Calculated properties

intermetallic Y2PtAg in #38 by r2SCAN meta-GGA => V/N 23 Å3/atom
MgCu2Ga in P4/mmm by DFT (PBEsol) => V/N 14 Å3/atom
yttrium nickel carbide YNiC2 in #38 by DFT (PBEsol) => V/N 12 Å3/atom
ordered Nb0.125Ta0.875 in #123 by DFT (PBEsol) => V/N 18 Å3/atom
barium tin oxide Ba3SnO4 in #139 by GAM => V/N 21 Å3/atom
Ru in #166 by HSE06 hybrid DFT => V/N 13 Å3/atom [measured: Ru (P63/mmc): volume 13.57 Å³/atom (diffraction)]
intermetallic Hf2MnRu in #225 by DFT (PBEsol) => V/N 16 Å3/atom
H3S2 in P1 by HSE06+D3 => V/N 17 Å3/atom